First-principles data

When the (111) surface of Mg6Bi2N (Fm-3m) (10.4 Å film) is calculated with DFT-PBEsol, the E_surf is 0.58 J/m^2. We ran DFT-r2SCAN on the neutral La vacancy (V(La)) (next to 1 Ge and 5 Se) in La5GeSe4 (I4/m) (30-site supercell) and found that its electronic DOS in a window of about ±0.4 eV centered on the Fermi energy is 0.406 states/eV per atom. When CdIn2SnAsP3 (Cm) is calculated with DFT-PBEsol, the cell volume per atom is 25.9 Å3/atom. When ordered MoRh6Sn0.5Ge0.5 (I4/mmm) is calculated with optB86b-vdW (remark: doubtful: it includes the strain energy of another functional's geometry), the formation energy is -0.28 eV per atom. We ran DFT-HSE06 on the neutral Cd vacancy (V(Cd)) (site 1 of 2) in Cd2Zn5Te7 (R3m) (42-site supercell) (remark: doubtful: the run may have ended in a false, metastable or unconverged electronic or spin state) and found that its calculated maximum gap around the Fermi energy is 1.389 eV and its calculated gap between the highest occupied and lowest unoccupied levels is 0.000 eV. When a neutral Ru-on-Ga antisite in VRu2Ga (Fm-3m) (32-atom cell, from the pure elements) is calculated with SOGGA (remark: doubtful: it includes the strain energy of another functional's geometry), the E_f is 2.51 eV. When Sb-site Bi (Bi(Sb)) in LaAuSb (P6_3/mmc) (substitution level 1/12) is calculated with PET-OMat-S (machine-learned potential), the substitution energy E_sub is 0.52 eV. We ran DFT-HSE06 on SiO2 (P6_322) and found that its calculated maximum gap around the Fermi energy is 7.342 eV and its calculated gap between the highest occupied and lowest unoccupied levels is 7.342 eV. In experiments on SiO2 (amorphous), the band gap is 8.9 eV (approximate). When Nb-site W (W(Nb)) in ordered NbGa1.5Al1.5 (P-4m2) (substitution level 1/8) is calculated with DFT-r2SCAN, the a is 3.796 Å, the unit cell dimension c is 8.556 Å, the average distance from the dopant site to its 12 nearest neighbors is 2.795 Å and the lattice volume change on a per-atom basis is -0.745 %. When Ru2Ni5Ge2Si2 (P3m1) is calculated with DFT-r2SCAN, the electronic DOS in a window of about ±0.4 eV centered on the Fermi energy is 0.554 states/eV per atom. When a (010) slab of Al2O3 (P2_1/c) (thickness t = 12.0 Å) is calculated with HSE12s, the calculated energy band gap is 5.33 eV. Measurements on bulk Al2O3 (α, R-3c) find a band gap of 8.8 eV (300 K). When a neutral Bi-on-Sb antisite in In2SbBi (P-4m2) (32-atom cell) is calculated with optB88-vdW, the calculated gap between the highest occupied and lowest unoccupied levels is 0.000 eV. We ran MACE-MPA-0 (machine-learned potential) on Ga-site Sn (Sn(Ga)) (site 1 of 2) in Ga4Al2P3As3 (P-4m2) (substitution level 1/16) and found that its substitution energy E_sub is 0.86 eV. When B-site Ge (Ge(B)) in Ba4B2N4O (Cmce) (substitution level 1/8) is calculated with optPBE-vdW (remark: doubtful: it includes the strain energy of another functional's geometry), the substitution energy E_sub is 4.17 eV. When the (10-10) surface of delafossite CuGaO2 (R-3m) (6.9 Å film) is calculated with vdW-DF2 (remark: doubtful: it includes the strain energy of another functional's geometry), the E_surf is 1.51 J/m^2. We ran r²SCAN+rVV10 on Sn4S3Se3Te2 (Pm) and found that its a is 6.624 Å, its lattice constant b is 3.825 Å, its unit cell dimension c is 12.61 Å, its density ρ is 5.527 g/cm3, its average distance from each atom to its closest neighbor is 2.690 Å and its cell angle beta (conventional cell) is 90.30 °. When a (10-11) slab of CaSnO3 (R-3) (thickness t = 13.6 Å) is calculated with DFT-PBEsol, the VBM depth below vacuum is 5.11 eV. Experimentally, CaSnO3 (Pnma) has an ionisation energy of 8.207 eV (film, 17 nm, in situ UPS). We ran DSH on K4BaU3O12 (Im-3m) and found that its calculated maximum gap around the Fermi energy is 5.701 eV and its calculated gap between the highest occupied and lowest unoccupied levels is 5.701 eV. When ordered In0.6Al0.2Ga0.2P0.4As0.6 (Pm) is calculated with DFT-HSE06, the cell volume per atom is 25.1 Å3/atom. When a neutral He interstitial (He(i)) in RuCoPbO6 (P312) (27 atoms per supercell, pure elements as reference) is calculated with DFT-r2SCAN, the E_f is 0.90 eV. When a (11-20) slab of ordered Cd0.4Zn0.6S0.2Te0.8 (R3m) (thickness t = 6.5 Å) is calculated with DFT-r2SCAN, the VBM depth below vacuum is 5.64 eV. We ran r²SCAN+SOC on Ti-site Zr (Zr(Ti)) in HfGa2-type TiAl2 (substitution level 1/8) (remark: doubtful: it includes the strain energy of another functional's geometry) and found that its substitution energy E_sub is -0.08 eV. When Rb2PdPtO4 (Amm2) is calculated with v2-sregTM, the electronic DOS in a window of about ±0.2 eV centered on the Fermi energy is 0.741 states/eV per atom. We ran DFT (LDA) on a (001) film of Pd2Ni (about 12 Å thick ({110} on the underlying cubic axes), with Cu for the outermost Pd) and found that its E_vac − E_F is 4.74 eV. When TaGe (P2_13) is calculated with HSE12, the calculated energy band gap is 0.00 eV. When La-site Zr (Zr(La)) (site 1 of 2) in LaAlGe (P6_3/mmc) (substitution level 1/12) is calculated with DFT-HSE06, the electronic DOS in a window of about ±0.4 eV centered on the Fermi energy is 0.314 states/eV per atom. We ran PBEsol+DMFT on a (100) slab of SmRh2Ge2 (I4/mmm) (thickness t = 4.1 Å) and found that its highest long-lived on-site d-electron moment in the paramagnetic (PM) phase is 0.041 μ_B, its largest instantaneous d-shell moment m_inst is 1.164 μ_B and its effective mass enhancement is 1.046. When a neutral He interstitial (He(i)) in MgMnCo3O8 (C2) (26-site supercell) is calculated with DFT-PBEsol, the calculated maximum gap around the Fermi energy is 0.550 eV and the calculated gap between the highest occupied and lowest unoccupied levels is 0.000 eV. We ran optPBE-vdW on Pd-site Cd (Cd(Pd)) in PdNi7 (Fm-3m) (substitution level 1/4) (remark: doubtful) and found that its net spin magnetization integrated over the cell is 16.73 μ_B. When a (11-20) slab of SrLaTeSe (R3m) (thickness t = 8.8 Å) is calculated with DFT-r2SCAN, the average distance from each atom to its closest neighbor is 3.047 Å, the slab thickness d between the centres of the outermost atoms is 7.106 Å and the closest atom–atom distance is 2.950 Å. When Mo2C (I4/mcm) is calculated with AM05, the electronic DOS in a window of about ±0.4 eV centered on the Fermi energy is 0.618 states/eV per atom. When the neutral Al vacancy (V(Al)) (site 6 of 6) in Al6BP7 (R3m) (56-site supercell) is calculated with DFT-r2SCAN, the mean outward relaxation of the nearest neighbours around the defect is 0.003 Å and the maximum host-atom displacement is 0.143 Å.